Simulation summary

We ran CHGNet 0.3.0 (machine-learned potential) on B1 hafnium nitride (remark: without LO-TO splitting) and found that its highest-frequency Γ mode without LO–TO splitting is 220 cm⁻¹. When Al4TeSe2S [P3m1] is calculated with PBE+D3(BJ) (remark: without LO-TO splitting), the highest-frequency Γ mode without LO–TO splitting is 462 cm⁻¹. We ran vdW-DF-cx on CdSn2SSe2 [P3m1] (remark: without LO-TO splitting) and found that its highest-frequency Γ mode without LO–TO splitting is 206 cm⁻¹. When 1T-tantalum disulfide [P-3m1, trigonal] (at 8 GPa) is calculated with PBE+D3(BJ) (remark: without LO-TO splitting), the highest-frequency Γ mode without LO–TO splitting is 407 cm⁻¹. In the lab, TaS2 (2H, P63/mmc) at ambient pressure shows a highest zone-centre phonon of 400 cm⁻¹ (Raman spectroscopy).